## ordered Mg0.25Cd0.75S (P3m1)
HSE06 hybrid DFT results
softest optical mode frequency at q = 0 (negative if unstable): 37.55 cm⁻¹

## Ag2B2Te3Se (C2)
HSE06 hybrid DFT results
mean bond length at the Te site for 2-fold coordination: 2.295 Å

## Pb4HgTeSe4 (I4/m)
GFN1-xTB (tight binding) results
remark: without LO-TO splitting
top zone-centre optical mode: 175 cm⁻¹

## intermetallic AlGa11 (Cm)
GGA-PBEsol results
formation energy: 0.09 eV/atom

## yttrium nickel oxide Y3Ni2O6 (I4/mmm)
r2SCAN meta-GGA results
density of states within about 0.4 eV of the Fermi energy: 0.167 states/eV per atom
arithmetic mean of the Voigt and Reuss shear moduli: 58.84 GPa
polycrystalline Young's modulus (Hill): 158.2 GPa
C11: 355.9 GPa
C12: 166.0 GPa
C13: 62.63 GPa

## Pb3SSe2 (P-3m1)
DFT-LDA results
arithmetic mean of the Voigt and Reuss shear moduli: 33.27 GPa
polycrystalline Young's modulus (Hill): 84.25 GPa
C11: 102.8 GPa
C12: 30.55 GPa
C13: 47.31 GPa
C33: 84.86 GPa

## pyrite-type platinum diantimonide
GGA-PBEsol results
cell volume per atom: 22.5 Å3/atom
observed: volume 22.28 Å³/atom (diffraction)

## ordered MgSe0.625S0.375 (I4/mmm)
DFT-LDA results
cell volume per atom: 19.0 Å3/atom